DFT results

In the lab, Sc2Co (I4/mcm) shows a = 6.374, c = 5.616 Å (CuAl2 type). Calculations on Sc2Co (I4/mcm, no. 140) with r2SCAN0 yield a lattice constant a of 6.429 Å and a lattice constant c of 5.944 Å.
In the lab, Ca2Fe2O5 (Pnma) shows a = 5.39, b = 14.68, c = 5.64 Å (diffraction, on the paper's own axes). Calculations on Ca2Fe2O5 (Pnma) with BEEF-vdW yield a lattice constant a of 5.518 Å, a lattice constant b of 14.902 Å and a lattice constant c of 5.613 Å.
Measurements on Zn3P2 (P42/nmc) find a = 8.113, c = 11.473 Å (tetragonal). With revPBE, we obtain for alpha-Zn3P2 a lattice constant a of 8.183 Å and a lattice constant c of 11.551 Å.
Measurements on Gd (P63/mmc) find a = 3.636, c = 5.783 Å (hexagonal). With revPBE+D3, we obtain for α-Gd a lattice constant a of 3.517 Å and a lattice constant c of 5.637 Å.